Simulation summary

crystal  symmetry  case  experimental value  theory  remark  result
Zr$_{2}$Ti$_{2}$Mn$_{3}$Rh  No. 123  4/4 SL  -  LDA  doubtful: the result may owe much to the strain of another method's geometry  largest spin moment on one atom 2.383 μB
MoBO4  I-4, tetragonal  -  -  r2SCAN  -  largest spin moment on one atom 0.817 μB
TiAg  No. 51  -  -  LDA  doubtful: the result may owe much to the strain of another method's geometry  largest spin moment on one atom 0.650 μB
LaCmBr$_{6}$  No. 174  -  -  PBE0-1/3  -  largest spin moment on one atom 6.779 μB
HoCsSe$_{2}$  No. 166  -  -  r2SCAN  -  largest spin moment on one atom 3.719 μB
Rb$_{2}$MnBr$_{4}$  No. 139  -  -  PBEsol  not the ground state  largest spin moment on one atom 4.397 μB; magnetocrystalline anisotropy (positive for an easy axis) -0.020 meV/atom; magnetocrystalline anisotropy per volume (positive for an easy axis) -0.097 MJ/m³; orbital moment of the most magnetic element 0.009 μB
hexagonal Nd$_{2}$O$_{3}$  -  -  ordered moment = 1.87 μB (for Nd, give or take 0.1, at 0.28 K, by neutron diffraction, on a polycrystal)  OFR2  -  largest spin moment on one atom 2.254 μB
PrSCl  No. 129  -  -  PBEsol  -  largest spin moment on one atom 1.924 μB